Computed values

compound & symmetry & system & observed & method & remark & ionization energy [eV] \\
\hline
r-BN & - & isolated sheet, 1L & - & LDA & - & 6.08 \\
alpha-SnSe & Pnma & isolated sheet, 1L & SnSe (orthorhombic (GeS-type, Pnma)): ionisation energy = 4.92 eV ((100) face, XPS secondary cut-off) & HSEsol & - & 4.69 \\
ordered Hf0.5Zr0.5O2 (010) & Cmmm & 13.8 Å thick film & - & revPBE & - & 7.19 \\
Ga2AlP2As & I-4m2 & (100) surface, 5.9 Å film & - & PBEsol & - & 5.29 \\
wurtzite LiI (10-10) & - & 7.9 Å thick film & LiI (Fm-3m): ionisation energy = 7.3 eV (photoemission threshold) & PBE & - & 6.60 \\
HgCd2S2Se (11-20) & P3m1 & 6.3 Å thick film & - & HSE06+D3(BJ) & - & 6.24 \\
TlGaSe2 & I4/mcm & (100) surface, 15.6 Å film & - & PBEsol & - & 5.30 \\
ordered YSc0.5In0.5N2 (11-20) & R3m & 8.4 Å thick film & - & LDA & - & 3.30 \\
ScInAlN3 (11-20) & P3m1 & 7.8 Å thick film & - & PBEsol & - & 4.11 \\
4H-SiC (10-10) & - & slab thickness 10.7 Å, H-passivated & - & r²SCAN & - & 5.20 \\
SnSb2Te4 & - & isolated sheet & - & PBEsol & - & 4.87 \\
SnGeSb2Te5 & Cm & (010) surface, 12.4 Å film & - & HSE06 & - & 4.80 \\
rock-salt CsCl (001) & - & 6.9 Å thick film & CsCl (Pm-3m): ionisation energy = 7.71 eV (photoelectric threshold) & SCAN & - & 6.07 \\
AlBN2 (010) & Cm & 5.4 Å thick film & - & HSE06@PBE & - & 5.93 \\
ordered W0.5Mo0.5SSe & Pm & isolated sheet, 2-layer-thick film & - & PBE0@PBE & doubtful & 5.07 \\
TlIn2P3 (11-20) & P3m1 & 6.3 Å thick film & - & PBE & - & 5.06 \\
Si2CGe & Cm & (010) surface, 6.8 Å film & - & RPBE & - & 4.81 \\
α-quartz BeF2 & P3121 & (0001) surface, 8.7 Å film & - & r²SCAN & - & 10.17 \\
stishovite (SiO2) & P4_2/mnm & (001) slab, 5.4 Å thick film & SiO2 (amorphous): ionisation energy = 9.4 eV & PBE & - & 7.87 \\
LaYO3 & P3m1 & (11-20) surface, 9.5 Å film & - & r²SCAN & - & 4.27 \\
As2SeS2 & - & sheet & - & PBE & - & 5.70 \\
wurtzite GeC (10-10) & - & slab thickness 5.6 Å, H-passivated & - & LDA & - & 4.66 \\
rock-salt BaTe (110) & - & 12.3 Å thick film & BaTe (cubic, Fm-3m): ionisation energy = 4.8 eV (298 K, photoelectric threshold) & PBEsol & - & 3.85 \\
SiSSe & P3m1 & isolated sheet, 2-layer-thick film & - & r²SCAN+D3(BJ) & doubtful & 6.27 \\
InN & - & film, in (10-10) orientation,, approximately 12 Å thick & - & PBE0@PBE & - & 6.16 \\
BiSb & - & film, in (11-20) orientation,, ~9 Å thick, outermost Sb replaced by As & - & PBE & - & 4.51 \\
Pb2SSe & Pmn21 & (100) surface, 8.6 Å film & - & PBEsol & - & 4.55 \\
orthorhombic BaF2 (001) & Pnma & 16.0 Å thick film & - & revPBE & - & 6.63 \\
PbTiCl6 & R3 & isolated sheet, 2-layer-thick film & - & LDA & doubtful & 7.83 \\
delafossite AgInO2 & R-3m & (11-20) surface, 4.9 Å film & - & HSEsol & - & 5.81 \\
tetragonal SrC2 (110) & I4/mmm & 8.7 Å thick film & - & PBEsol & - & 4.60 \\
ordered MnS0.5Se0.5 (11-20) & P3m1 & 4.0 Å thick film & - & PBEsol & not the ground state & 4.76 \\